formula	symmetry	case	theory	result	experimental value
NiZr3Sb7	Pnma	(100) surface	RPBE	adsorption energy of H by RPBE 0.05 eV	-
Cu16B15AsSe16S16	P1	-	r²SCANh	net magnetic moment 0.00 μB/atom	-
zircon-type ZrSiO4	-	-	G0W0@r²SCAN (with r²SCAN's spin-orbit coupling added)	theoretical excess of the least direct gap over the band gap by G0W0 with spin-orbit coupling 0.29 eV	-
In17NbMo2TcO36	P1	-	r2SCAN	volume 12.2 Å³/atom	-
NbBa2TlO6	R-3	-	HSE06	volume 14.8 Å³/atom	-
Ni4O7	P3m1	-	r2SCAN	volume 10.8 Å³/atom	-
Bi2Te3	Fd-3m	-	r²SCAN+rVV10	bulk modulus 6 GPa	Bi2Te3 (alpha, rhombohedral tetradymite, R-3m): bulk modulus 32.5 GPa
Ta3B2	P4/mbm	(201) surface	r2SCAN	surface energy 3.26 J/m2	-
MgBaTe2	R-3m	-	DD-r²SCANH with spin-orbit coupling	excess of the least direct gap over the band gap by DD-r2SCANH 0.64 eV	-
Ga2Zn3Ni5	Cmmm	(511) surface	r2SCAN	adsorption energy of H by r2SCAN -0.62 eV; adsorption energy of CH3 by r2SCAN 0.66 eV; adsorption energy of H less that of CH3 by r2SCAN -1.28 eV	-
Mn4Cu7Sr6O10S6	Cmm2	element: Cu, temperature: 600, vacancies: 0	PET-OMat corrected by r²SCAN, by classical dynamics	log tracer diffusion coefficient of Cu (or its upper limit) at 600 K in the perfect crystal -5.64 log₁₀ of cm²/s; activation energy of Cu's diffusion in the perfect crystal, in dynamics under a potential corrected by DFT 0.21 eV	-
La2CsSbS2	P-3m1	-	r²SCAN+rVV10	density 4.95 g/cm³; energy above competing phases 23 meV/atom; cohesive energy 4.98 eV/atom	-
Ti2Gd2O7	Fd-3m	-	HSE06	theoretical least direct gap 4.54 eV; density 6.62 g/cm³; energy above competing phases 2 meV/atom	band gap 3.5 eV (cubic pyrochlore), density 6660 kg/m³
Zr5CTe3	Pnma	-	r2SCAN	density 5.78 g/cm³; energy above competing phases 81 meV/atom; cohesive energy 5.65 eV/atom; states at Fermi level 0.65 per eV per atom	-
BiPdSb	P213	-	r2SCAN	formation energy -0.26 eV/atom	-
AgZn2AlSe4	I-42m	-	HSE06	theoretical band gap 2.16 eV	-
Ni17Co16Lu15	F-43m	neutral Ni-site vacancy (V(Ni)), Ni-rich limit	r2SCAN	formation energy 0.18 eV	-
WNb3SnLu3O16	P2	-	r2SCAN	formation energy -3.03 eV/atom	-
Nb3B4	Immm	-	r2SCAN	formation energy -0.84 eV/atom	-
Al11Rb3O18	C2/m	-	r²SCAN+rVV10	density 3.68 g/cm³; energy above competing phases 48 meV/atom; cohesive energy 6.09 eV/atom	-
ZrC	P63/mmc	-	r2SCAN	volume 13.1 Å³/atom	ZrC (Fm-3m): volume 12.98 Å³/atom (298 K, diffraction)
Au3Ti3C2	R-3m	(0001) surface	r2SCAN	work function 3.63 eV	-
Bi3O4I	P4/mmm	-	DD-RSH-CAM with spin-orbit coupling	theoretical band gap 2.16 eV	-
LiSi2N3	Cc	-	r2SCAN	density 3.06 g/cm³; energy above competing phases 59 meV/atom; cohesive energy 5.48 eV/atom	-